Simulation summary

Calculations on the Hg_In defect in delafossite silver indium oxide (on 1 of 7 sublattice sites) with r2SCAN yield a calculated maximum gap around the Fermi energy of 0.547 eV and a calculated electronic gap between occupied and empty levels of 0.000 eV. In the lab, undoped AgInO2 (R-3m) shows a band gap of 2.0 eV. With DD-r2SCANH, we obtain for the As_S defect in ordered InSe0.75S0.25 [P63mc, hexagonal] (on 1 of 6 sublattice sites) a calculated maximum gap around the Fermi energy of 0.619 eV and a maximum local spin moment of 0.227 Bohr magnetons. Calculations on the V_Ga^{0} defect (next to 3 As and 1 P) in ordered Ga0.75Al0.25P0.25As0.75 [P3m1, trigonal] (supercell of 32 atoms) with HSE06 (remark: doubtful: a hybrid seldom loses a moment, so this one has probably kept a false state from its start) yield a calculated maximum gap around the Fermi energy of 1.281 eV, a calculated electronic gap between occupied and empty levels of 0.000 eV, a net spin magnetisation per cell of 0.000 Bohr magnetons and a maximum local spin moment of 0.000 Bohr magnetons. With DD-PBE0, we obtain for the Ir_V defect in zircon-type yttrium vanadate (x_Ir = 25%) a calculated maximum gap around the Fermi energy of 2.756 eV and a calculated electronic gap between occupied and empty levels of 2.756 eV. Experimentally, undoped YVO4 (I41/amd) has a band gap of 3.8 eV. Calculations on ordered W0.25Mo0.75SSe [Pmm2, orthorhombic] with LDA yield a calculated maximum gap around the Fermi energy of 0.784 eV and a calculated electronic gap between occupied and empty levels of 0.784 eV. With evGW0@r2SCAN, we obtain for the O_i^{0} defect in Ba6HfO8 [Fm-3m, cubic] (supercell of 30 atoms) a calculated maximum gap around the Fermi energy of 3.931 eV and a calculated electronic gap between occupied and empty levels of 3.931 eV. Calculations on 2H-SnS2 [P-3m1] with HISS yield a calculated maximum gap around the Fermi energy of 2.682 eV and a calculated electronic gap between occupied and empty levels of 2.682 eV. When SnS2 (P-3m1) is measured, the band gap is 2.28 eV (single crystal, p-type, halogen-free vapor transport, 5% excess sulfur). Calculations on the Hf_La defect in LaCuO3 [Ama2, orthorhombic] (on 1 of 6 sublattice sites) with HSE06 yield a calculated maximum gap around the Fermi energy of 1.042 eV, a calculated electronic gap between occupied and empty levels of 0.667 eV, a net spin magnetisation per cell of 1 Bohr magnetons and a maximum local spin moment of 0.635 Bohr magnetons. With evGW0@r2SCAN, we obtain for the V_S^{0} defect (site 1 of 2) in ZrS2I2 [P-1, triclinic] (supercell of 30 atoms) a calculated maximum gap around the Fermi energy of 2.653 eV and a calculated electronic gap between occupied and empty levels of 2.653 eV. With PBEsol, we obtain for the Ag_Sr defect (12-fold site) in n = 2 Ruddlesden–Popper Sr3Ti2O7 (on 1 of 6 sublattice sites) a calculated maximum gap around the Fermi energy of 1.772 eV and a calculated electronic gap between occupied and empty levels of 0.000 eV. As measured, undoped Sr3Ti2O7 (I4/mmm) has an optical gap of 3.22 eV (taken as an indirect gap, at an unstated temperature, by photocurrent spectroscopy). Calculations on W substituting for V in scheelite-type ScVO4 [I41/a] (1 in 8) with r2SCAN yield a calculated maximum gap around the Fermi energy of 2.367 eV and a calculated electronic gap between occupied and empty levels of 0.071 eV. Experiment gives undoped ScVO4 (I41/amd) an optical gap of 3.49 eV (77 K, lowest band of the luminescence excitation spectrum). Calculations on the Bi_Si defect in melilite-type distrontium zinc disilicate (on 1 of 8 sublattice sites) with LDA yield a calculated maximum gap around the Fermi energy of 2.644 eV and a calculated electronic gap between occupied and empty levels of 0.502 eV. Calculations on the Se_S^{0} defect (site 2 of 2) in ordered Hf0.75Zr0.25S0.5Se1.5 [P3m1, trigonal] (supercell of 36 atoms) with r2SCAN+rVV10 yield a calculated maximum gap around the Fermi energy of 0.613 eV and a calculated electronic gap between occupied and empty levels of 0.613 eV. With HSE06, we obtain for the Cd_Sr^{0} defect in Sr2CdO3 [Immm, orthorhombic] (supercell of 30 atoms) a calculated maximum gap around the Fermi energy of 2.934 eV and a calculated electronic gap between occupied and empty levels of 2.934 eV. With DD-PBE0, we obtain for the V_O^{0} defect (next to 2 Ti) in Ba3ZrTi2O9 [Amm2, orthorhombic] (supercell of 30 atoms) a calculated maximum gap around the Fermi energy of 2.972 eV and a calculated electronic gap between occupied and empty levels of 0.925 eV. With HSE06, we obtain for ordered Sc0.25In0.25Al0.5N [C2/m, monoclinic] a calculated maximum gap around the Fermi energy of 3.242 eV and a calculated electronic gap between occupied and empty levels of 3.242 eV. With HISS, we obtain for the Se_O defect (3-fold site) in ZnMn2SnO6 [R3, rhombohedral] (on 1 of 24 sublattice sites) a calculated maximum gap around the Fermi energy of 0.623 eV, a calculated electronic gap between occupied and empty levels of 0.541 eV, a net spin magnetisation per cell of 32 Bohr magnetons and a maximum local spin moment of 3.706 Bohr magnetons. With PBEsol+U, we obtain for Se substituting for Zn in ZnGeO3 [Pnma] (1 in 8) a calculated maximum gap around the Fermi energy of 1.715 eV and a calculated electronic gap between occupied and empty levels of 0.118 eV. With PBEsol, we obtain for Te substituting for Zr in ZrO2 [P42/nmc] (1 in 8) a calculated maximum gap around the Fermi energy of 3.197 eV and a calculated electronic gap between occupied and empty levels of 3.197 eV. Experiment gives undoped ZrO2 (tetragonal, P42/nmc) a band gap of 5.8 eV. Calculations on ordered YSc0.75In0.25N2 [Imm2, orthorhombic] with mTASK yield a calculated maximum gap around the Fermi energy of 1.352 eV and a calculated electronic gap between occupied and empty levels of 1.352 eV. Calculations on the Rb_Sr defect in strontium tin oxide (SrSnO3) [Imma, orthorhombic] (on 1 of 6 sublattice sites) with LDA yield a calculated maximum gap around the Fermi energy of 1.722 eV and a calculated electronic gap between occupied and empty levels of 0.000 eV. As measured, SrSnO3 (Pnma) has an optical gap of 3.88 eV (298 K, direct allowed transition, undoped, UV-visible absorption). With MGGAC, we obtain for the V_O^{0} defect (site 8 of 8) in SrUSe2O8 [P-1, triclinic] (supercell of 24 atoms) a calculated maximum gap around the Fermi energy of 1.649 eV and a calculated electronic gap between occupied and empty levels of 0.450 eV. With HSE06, we obtain for the Fe_Mn defect (9-fold site) in Ca2Mn2O2SSe [P1, triclinic] (on 1 of 8 sublattice sites) a calculated maximum gap around the Fermi energy of 2.891 eV, a calculated electronic gap between occupied and empty levels of 2.891 eV, a net spin magnetisation per cell of 1 Bohr magnetons and a maximum local spin moment of 4.113 Bohr magnetons. Calculations on the As_Se defect (site 5 of 6) in Cd3Hg2ZnSe6 [Pm, monoclinic] (on 1 of 12 sublattice sites) with r2SCAN+D3(BJ) (remark: doubtful: the moment doesn't fit the electron count, so bands are partly filled on this k-mesh) yield a calculated maximum gap around the Fermi energy of 0.243 eV and a calculated electronic gap between occupied and empty levels of 0.000 eV.